Sn(O1−xTex)2 (x = 0.0625) [P42/mnm], random alloy by r2SCAN (remark: The cell didn't keep the structure that is given, since its atoms moved up to 2.2 Å from their sites, so its values are those of a distorted form; The semilocal gap was 1.58 eV narrower at other k-points than at the end members' valleys, so the gap is too wide by about that) -> volume per atom 13.3 A^3/atom
NdIrSi(100) surface [P213], Si termination above Nd by r2SCAN -> outward displacement of the outermost Si atoms relative to the slab centre -0.20 Å
Yb2(C2O4)(HPO3)2·4H2O(100) surface [P-1], OH (out of OH2) termination above H (out of OH2) and O, from the bulk band edges by r2SCAN -> EA 6.54 eV
ScCrN2(11-26) surface [R-3m], N termination above ScCr by r2SCAN -> surface energy 2.71 J/m²
Ba3(BO3)As [P63/mmc], O-on-As antisite by r2SCAN with HSE06 band edges -> zero-phonon transition energy for hole capture by the q = 0 defect 1.27 eV, Franck–Condon shift for hole capture at charge 0 0.72 eV, average phonon energy for hole capture in charge state 0 29 meV, Huang–Rhys factor S (lower bound, hole capture, q = 0) 24.6, classical barrier height E_b for nonradiative h⁺ capture at q = 0 0.10 eV, PL peak position for radiative hole capture by the 0 charge state 0.55 eV
X1 phase Y2SiO5, vacancy on the O sublattice, 4e site (0.29, 0.07, 0.34) by r2SCAN with HSE06 band edges -> (0/2+) defect level above the top of the valence band 3.63 eV, (0/2+) defect level below the bottom of the conduction band 2.89 eV, acceptor ionization energy (−/0) 5.86 eV, (−/0) defect level below the bottom of the conduction band 0.66 eV, (2−/−) defect level above the top of the valence band 6.12 eV, (2−/−) defect level below the bottom of the conduction band 0.40 eV
GaxAl1−xSb (x = 0.489) [F-43m], random alloy by HSE06 -> E_c(k ≈ (0.39, 0.39, 0.39)) − E_VBM 1.52 eV, E_c(k ≈ (0.89, 0, 0)) − E_VBM 1.54 eV
Y4In2O [P21/m], (010) surface, ending in Y2In2O over 2 Y by r2SCAN -> WF 3.60 eV
antifluorite Be2C, substitutional Ga impurity at the Be site by DD-RSH-CAM -> (0/+) defect level above the top of the valence band 2.05 eV, donor ionization energy (0/+) 0.02 eV
Nb1−xAux (x = 0.5) [Im-3m], random alloy by r2SCAN (remark: The cell didn't keep the structure that is given, since its atoms lie 0.33 Å (rms) from their sites and it was strained by 9%, so its values are those of a distorted form) -> mean length of the niobium–niobium bonds in this structure 2.87 Å, ⟨Nb–Au⟩ bond length 2.90 Å, mean length of the gold–gold bonds in this structure 2.90 Å
2H-NbSe2, dilute Ta solute by r2SCAN+rVV10 (remark: it replaces Nb) -> ΔH_soln (at solute saturation) 0.01 eV, change in volume on solute incorporation -0.1 Å³ per solute atom, impurity moment μ_imp 0.4 Bohr magnetons
InGaZnO4 [P2/m], substitutional Li impurity at the Zn site paired with a substitutional Mg impurity at the Zn site, ordered alloy structure by PBE0 -> (0/+) defect level above the top of the valence band 0.67 eV, acceptor ionization energy (−/0) 0.98 eV
BaAl(BO3)F2 [P-62c], O on F's site, in the growth that favours it most by r2SCAN with HSE06 band edges -> formation energy (charge +1, Fermi level at VBM) 0.04 eV, formation energy (charge 0, Fermi level at VBM) 1.72 eV, formation energy (charge -1, Fermi level at VBM) 4.63 eV
La3Cu3Bi4 [I-43d], substitutional Mg impurity at the La site, optimal growth conditions for forming the defect by r2SCAN+rVV10 with HSE06 band edges -> formation energy (charge 0, Fermi level at VBM) 1.27 eV, formation energy (charge -1, Fermi level at VBM) 1.28 eV
Sr4ZrTi3O12 [P4/mmm], (001) surface, ending in TiO2 over SrO and ZrO2, from the bulk band edges by HSE06 -> EA 3.67 eV
zinc-blende GaP [F-43m], substitutional Mg impurity at the Ga site paired with a substitutional Si impurity at the Ga site by HSE06 -> total magnetization for charge state q = 0 0 Bohr magnetons
BiMgO(AsO4) [P-1], (01-1) surface, O termination above O by r2SCAN -> filled surface-state position with respect to the VB maximum 0.51 eV, directionally averaged tensile surface stress 0.2 N/m
CrB4(100) surface [Pnnm], Cr termination above B by r2SCAN -> WF 3.67 eV
Li2Mg2(SO4)3 [Pbcn], interstitial O, optimal growth conditions for forming the defect by r2SCAN with HSE06 band edges -> formation energy (charge +2, Fermi level at VBM) 2.19 eV, formation energy (charge +1, Fermi level at VBM) 1.94 eV, formation energy (charge 0, Fermi level at VBM) 3.67 eV, formation energy (charge -1, Fermi level at VBM) 7.49 eV, formation energy (charge -2, Fermi level at VBM) 11.69 eV
C14 HfFe2(10-11) surface, half a plane of Hf termination above 2 Fe and, on the other side, half a plane of Hf termination above HfFe by r2SCAN -> average surface formation energy 2.68 J/m², azimuthally averaged mean surface stress (tensile > 0) 1.5 N/m
C28H20Br2HgN8O2 [P-1], vacancy on the H sublattice, on the 2i (0.21, 0.16, 0.21) site by r2SCAN+rVV10 with HSE06 band edges -> (0/+) defect level above the top of the valence band 1.18 eV, donor ionization energy (0/+) 1.32 eV, acceptor ionization energy (−/0) 2.12 eV, (−/0) defect level below the bottom of the conduction band 0.38 eV
Ta3Pd2(101) surface [I4/mmm], half a plane of Ta termination above Pd, Ta and Ta by r2SCAN -> directionally averaged tensile surface stress 2.5 N/m
perovskite YTiO3 by r2SCAN -> net magnetic moment μ 0.20 μB/atom [lab value: saturation moment per atom 0.166 μB (single crystal)]
DyBi2O4I [P4/mmm], substitutional Zr impurity at the Dy site by r2SCAN with HSE06 band edges (remark: 4f levels left out) -> (0/+) defect level above the top of the valence band 2.17 eV, donor ionization energy (0/+) 0.00 eV
La3YO6 [Ia-3], interstitial Y, optimal growth conditions for forming the defect by r2SCAN with HSE06 band edges -> formation energy with the Fermi level at midgap -1.30 eV
rutile TiO2, Fe diffusing interstitially, q = +3, unpaired electrons: 3 by r2SCAN (remark: The test that the top is a first-order saddle didn't settle; If the spin changes on the way, to 5 unpaired electrons, the barrier in r2SCAN could be as low as 0.20 eV; In HSE06 the form with 5 unpaired electrons is 0.30 eV lower, and its own barrier is 0.24 eV; this method missed its lab check) -> energy barrier to migration along [0 0 1] 0.79 eV
Sr2TaN3 [C2/c], Sr-on-Ta antisite, optimal growth conditions for forming the defect by r2SCAN with HSE06 band edges -> formation energy with the Fermi level at midgap 3.21 eV
Ag2MgGeS4 [I-4], Mg-on-Ge antisite by r2SCAN with HSE06 band edges -> unpaired electron count at charge 0 2, unpaired electron count at charge -1 1, unpaired electron count at charge -2 0.00
wolframite-type GaTaO4, substitutional Si impurity at the Ga site by HSE06 (remark: further charges may be stable) -> (−/+) defect level above the top of the valence band 4.73 eV, (−/+) defect level below the bottom of the conduction band 0.45 eV
ordered Sr0.8Ca0.2O [I4/m], substitutional Cl impurity at the O site, 2b lattice site, (x, y, z) = (0, 0, 0.5), growth limit where this defect forms most easily by r2SCAN with HSE06 band edges (remark: further charges may be stable) -> formation energy (charge +1, Fermi level at VBM) -2.59 eV, formation energy (charge 0, Fermi level at VBM) 2.28 eV
BaAg2SnSeS3 [P1], substitutional N impurity at the Se site by DD-RSH-CAM -> acceptor ionization energy (−/0) 0.04 eV, (−/0) defect level below the bottom of the conduction band 1.65 eV
tetragonal BaTiO3 [P4mm], substitutional Zr impurity at the Ti site, optimal growth conditions for forming the defect by r2SCAN with HSE06 band edges (remark: By its imaginary polar vibration the perfect crystal would distort at 0 K, and these numbers are for the undistorted form) -> formation energy with the Fermi level at midgap 0.07 eV